We ran DFT-r2SCAN on W5S8 [C2/m] and found that its mean distance from the S site to its first shell of neighbours is 2.461 Å.
When Rb2NaCoH6 [P-3m1] is calculated with DFT (LDA), the computed smallest direct gap is 1.844 eV.
We ran DFT-PBEsol on HfPtNi4 [F-43m] and found that its computed band gap is 0.00 eV.
We ran rev-vdW-DF2 on Al2B2N3As [P3m1] (constrained to the Ga2B2N3As lattice) and found that its density of states within about 0.2 eV of the Fermi level is 0.210 states/eV per atom.
We ran B3PW91 on MgAgAs-type TiPtGe (biaxially strained by +1.2% in the (110) plane) and found that its computed band gap is 1.92 eV.
When AgNaZnSiTe4 [I-4] is calculated with DFT-PBEsol, the shear modulus (Hill average) is 8.55 GPa, the Young's modulus (Hill average) is 23.83 GPa, the elastic constant C11 is 43.29 GPa, the elastic constant C12 is 33.31 GPa and the elastic constant C13 is 31.38 GPa.
When a 2D slab of SnS2 (biaxial strain ε_∥ = +3%) is calculated with DFT-r2SCAN, the mean distance to the nearest neighbour is 2.606 Å, the height between the outermost atoms is 2.848 Å, the shortest distance from S to its first shell of neighbours is 2.606 Å and the longest distance from S to its first shell of neighbours is 2.606 Å.
We ran PBE0 on CdMnSSe [Pmm2] and found that its computed band gap is 2.23 eV.
When SO2 [Aea2] (pressure: 1 GPa) is calculated with DD-r2SCANH, the computed smallest direct gap is 7.445 eV.
When Y3Ru2Pb [P4/mmm] is calculated with PET-OMat-S (machine-learned potential), the volume is 22.8 Å³/atom.
We ran SCAN+rVV10 on cubic perovskite PbZrO3 and found that its volume is 14.3 Å³/atom. As measured, PbZrO3 (Pbam) has a volume of 14.25 Å³/atom (300 K, diffraction).
We ran DFT-PBEsol on VCo7 [P-6m2] (remark: doubtful) and found that its bulk modulus is 245 GPa.